compound & symmetry & system & functional & remark & result & lab value \\
\hline
GdY$_2$Ge$_4$ & Cmcm, no. 63 & - & PBE+U & - & net spin moment 0.00 μB per atom & - \\
AgCrGe$_2$O$_6$ & C2/c, no. 15 & - & r²SCAN & - & maximum local spin moment 2.880 μB & - \\
PbCdBr$_4$ & - & two-dimensional crystal & HSE & - & calculated band gap 4.02 eV & - \\
Sn$_2$S$_3$Se & - & two-dimensional crystal & GGA-PBEsol & doubtful & ionisation energy 5.85 eV & - \\
half-Heusler ScPtSb & F-43m & - & SevenNet-l3i5 (machine-learned potential) & - & E$_{form}$ -1.19 eV atom⁻¹ & - \\
ScNb$_3$Al$_{12}$ & P4mm, no. 99 & - & GGA-PBEsol & doubtful: it includes the strain energy of another functional's geometry & E$_{form}$ -0.37 eV atom⁻¹ & - \\
KLiTe & P4/nmm, no. 129 & under biaxial strain of +3% in the (001) plane & GW (G₀W₀@PBE) & - & calculated lowest direct band-gap energy E$_{dir}$ 3.874 eV & - \\
RuRh & C2, no. 5 & under biaxial strain of -1% in the (010) plane & GGA-PBE & - & calculated band gap 0.00 eV & - \\
ZrSiC2 & R3m & - & BLYP & - & CBM effective mass 0.51 mₑ & - \\
Zn$_2$SeTe & P2, no. 3 & under biaxial strain of -1.2% in the (100) plane & GGA-PBEsol & - & V/N 22.3 Å3/atom & - \\
Ba$_2$RuNbO$_6$ & P4/mmm, no. 123 & under biaxial strain of +0.8% in the (110) plane & GGA-PBE & - & strain along the (110) plane normal -0.543 % & - \\
SrGdMn$_2$O$_6$ & Cmmm, no. 65 & - & PBE+U & - & E$_{form}$ -2.73 eV atom⁻¹ & - \\
rock-salt VC & Fm$\bar{3}$m, no. 225 & - & GGA-PBE & - & B$_0$ 307 GPa & - \\
hcp Mg & P6$_3$/mmc, no. 194 & under biaxial strain of -1% in the (0001) plane & GGA-PBE & - & V/N 22.5 Å3/atom & unstrained Mg (P63/mmc): volume 23.79 Å³/atom (diffraction) \\
Hf$_2$Te$_2$P & - & two-dimensional crystal & DFT-LDA & - & DOS near E$_F$ (about ±0.2 eV) 0.336 states/eV per atom & - \\
K$_2$Ta$_2$P$_3$Cl$_3$ & Amm2, no. 38 & - & GGA-PBE & - & DOS near E$_F$ (about ±0.2 eV) 0.330 states/eV per atom & - \\
ScTaFe$_2$ & Fm$\bar{3}$m, no. 225 & in the unit cell of TiTaFe$_2$ & r²SCAN & - & average Fermi velocity 3.240 10⁵ m/s; shear modulus (VRH average) 111.8 GPa; E$_{VRH}$ 286.8 GPa; elastic stiffness coefficient c$_{11}$ 424.8 GPa; elastic stiffness coefficient c$_{12}$ 117.0 GPa; elastic stiffness coefficient c$_{44}$ 90.08 GPa & - \\
hexagonal Gd2O3 & P-3m1 & - & RPBE & - & net spin moment 2.80 μB per atom & - \\
LaRhAs & I4$_1$md, no. 109 & [110] axis strained uniaxially by +1.5% & PET-OMat-S (machine-learned potential) & - & V/N 22.4 Å3/atom & unstrained LaRhAs (I41md): volume 21.84 Å³/atom (diffraction) \\
Cs$_2$MoCl$_3$Br$_3$ & R3m, no. 160 & - & GGA-PBEsol & - & net spin moment 0.22 μB per atom & - \\
AgSi2 & I4/mcm & - & GGA-PBEsol & - & DOS near E$_F$ (about ±0.2 eV) 0.418 states/eV per atom & - \\
Dy$_4$VGe$_3$ & I4/mcm, no. 140 & - & GGA-PBE & - & unit cell dimension a 11.18 angstrom; c-axis lattice parameter 5.568 angstrom & - \\
HfZr$_2$TiO$_8$ & I$\bar{4}$2m, no. 121 & ε$_{biax}$ = -3% in the (110) plane, all other strains zero & r²SCAN & without LO-TO splitting & ω$_{max}$(Γ) 781 cm⁻¹ & - \\
Sb4OSe4Te & Cm & -1.5% biaxial strain in the (100) plane & SevenNet-0+D3(BJ) (machine-learned potential) & - & V/N 26.4 Å3/atom & - \\